Computed values

## Y-Ga compound YGa$_2$ in P6/mmm
B3LYP results
cell volume per atom: 21.7 Å^3/atom
measured: volume = 21.10 Å³/atom (diffraction)

## VAu2 in Cmcm
AM05 results
cell volume per atom: 15.7 Å^3/atom
measured: volume = 15.93 Å³/atom (diffraction)

## BaCoF$_4$ (barium cobalt fluoride) in Cmc2$_1$
DFT (r2SCAN) results
cell volume per atom: 14.8 Å^3/atom
measured: volume = 15.11 Å³/atom (296 K, diffraction)

## 7M weberite Ca$_2$Ta$_2$O$_7$
HSE06+D3 results
cell volume per atom: 12.6 Å^3/atom
measured: Ca2Ta2O7 (Fd-3m): volume = 12.67 Å³/atom (diffraction)

## witherite (BaCO$_3$)
HSEsol results
cell volume per atom: 14.8 Å^3/atom
measured: volume = 15.23 Å³/atom (diffraction)

## 1T-VSe$_2$ in P$\bar{3}$m1
revPBE results
cell volume per atom: 30.6 Å^3/atom

## BaSnS$_2$ (barium tin sulfide) in P2$_1$/c
optB88-vdW results
cell volume per atom: 29.4 Å^3/atom
measured: volume = 28.57 Å³/atom (diffraction)

## zinc blende CuF
r²SCAN+rVV10 results
cell volume per atom: 13.4 Å^3/atom

## Sr(NO$_3$)$_2$ in Pa$\bar{3}$
DFT (PBEsol) results
cell volume per atom: 12.9 Å^3/atom
measured: volume = 13.09 Å³/atom (diffraction)

## cubic Laves phase MgCu$_2$
r²SCAN+D4 results
cell volume per atom: 13.9 Å^3/atom
measured: volume = 14.42 Å³/atom (diffraction)

## T′-phase Nd$_2$CuO$_4$
r²SCANh results
cell volume per atom: 13.6 Å^3/atom
measured: volume = 13.45 Å³/atom (20 K, diffraction)

## EuCdGeS4 in Ama2
r²SCAN+D3 results
cell volume per atom: 23.5 Å^3/atom

## Tl$_2$Te (thallium telluride) in C2/c
r²SCAN+rVV10 results
cell volume per atom: 33.1 Å^3/atom
measured: volume = 32.68 Å³/atom (293 K, diffraction)

## Pt-Al compound Pt$_2$Al$_3$ in P$\bar{3}$m1
DFT (r2SCAN) results
cell volume per atom: 15.9 Å^3/atom

## CeNiC$_2$ (cerium nickel carbide) in Amm2
r²SCANh results
cell volume per atom: 13.4 Å^3/atom

## ScCl$_3$ (scandium chloride) in R$\bar{3}$
vdW-DF3-opt2 results
cell volume per atom: 25.2 Å^3/atom
measured: volume = 26.11 Å³/atom (293 K, diffraction)